Task: estimate the HSE06+D3 result for B11 ZrAg.
Answer: formation energy -0.14 eV/atom

In experiments on LaAlO3 (R-3c), the bulk modulus is 195.8 GPa (average of Carpenter et al.'s measured elastic constants).
Q: What does revTPSS give for rhombohedral lanthanum aluminium oxide (space group R-3c, #167)?
A: The K0 is 195 GPa.

As measured, USi2 (I41/amd) has a = 3.922, c = 14.154 Å (diffraction).
Task: estimate the DFT (PBE) result for α-uranium disilicide.
Answer: unit-cell parameter a 3.901 Å and unit cell dimension c 14.185 Å

Experimentally, LaS (Fm-3m) has a = 5.854 Å.
Task: estimate the HSE06+D3 result for rock-salt lanthanum monosulphide.
Answer: unit-cell parameter a 5.771 Å